Simulation summary

Q: What does r²SCAN give for delta-WN in P6̄m2 (8 GPa)?
A: The DOS within ~0.2 eV of EF is 0.481 states/eV per atom and the mean Fermi speed is 7.496 10⁵ m/s.

Task: estimate the MS2 result for ordered Ta₀.₅Nb₀.₅S₄ in P422.
Answer: DOS within ~0.2 eV of EF 0.234 states/eV per atom

Task: estimate the GGA-PBE result for fcc Li.
Answer: DOS within ~0.2 eV of EF 0.496 states/eV per atom, mean Fermi speed 7.963 10⁵ m/s, Drude ħω_p (rms average over x, y and z) 6.647 eV, bulk resistivity × MFP, directional mean 9.386 10⁻¹⁶ Ω m² and energy relative to bcc -5.98 meV/atom
In the lab, Li (Im-3m) shows a plasma energy of 6.4 eV (Drude fit to optical data).

Q: What does r2SCAN+D3(BJ)-ATM+SOC give for AuAlCl4 in R-3m?
A: The DOS within ~0.2 eV of EF is 0.931 states/eV per atom.

Task: estimate the RPBE result for Co2 Fe1 Ni2 in I4/mmm.
Answer: DOS within ~0.2 eV of EF 1.092 states/eV per atom, spin polarization near EF -71.20 % and maximum local spin moment 2.655 μ_B

Task: estimate the PW91 result for TaZrTe4 in P2/m (on the lattice of TaPtTe4).
Answer: DOS within ~0.2 eV of EF 0.631 states/eV per atom

Task: estimate the GGA-PBEsol result for ordered MnS₀.₅Se₀.₅ in P6̄m2 (10 GPa) (remark: doubtful).
Answer: DOS within ~0.2 eV of EF 0.324 states/eV per atom

Q: What does GGA-PBE give for Nb2 O6 Pb1 Sr1 in P4/mmm ((001)-plane biaxial strain: +1.2%)?
A: The DOS within ~0.2 eV of EF is 0.330 states/eV per atom, the E_strained − E_unstrained is 3.862 meV/atom and the average in-plane normal stress (+ tensile, − compressive) is 3.896 GPa.